MgCdSn2P4 (space group I-4), (110) surface
functional: r2SCAN
specific surface energy: 0.75 J m-2

trigonal Zr3TiMn8 (space group P3m1, no. 156)
functional: r2SCAN
highest magnetic moment on any atom: 3.35 Bohr magnetons
magnetization: 0.00 T
absolute spin polarisation at the Fermi level: 0.00 %

monoclinic YAlSe3 (space group Pm, no. 6), (100) surface plane
functional: r2SCAN+rVV10
remark: may be polar
specific surface energy: 0.44 J m-2

wurtzite zinc(II) selenide (space group P63mc, no. 186)
functional: HSE06
calculated E_gap: 2.46 eV
observed: band gap = 2.83 eV (wurtzite, 300 K)

α-niobium(IV) oxide
functional: HSE06
mean atomic volume: 11.6 A^3/atom
observed: volume = 11.69 Å³/atom (diffraction)

Cd11Ti(CN2)12 (space group C2/m)
functional: B3LYP
mass density: 4.48 g/cc
signed distance to the hull of all other phases (positive above): 115 meV per atom

rhombohedral Zr3NbC4 (space group R-3m, no. 166)
functional: PBEsol
magnetization M: 0.00 μ_B/atom

antiperovskite Sc3InN (space group Pm-3m), (100) surface
functional: r2SCAN
remark: on the Sc2N side of (100), with the saddle 0.65 eV below the gas
r2SCAN activation energy for H2O dissociation from the gas phase: 0.00 eV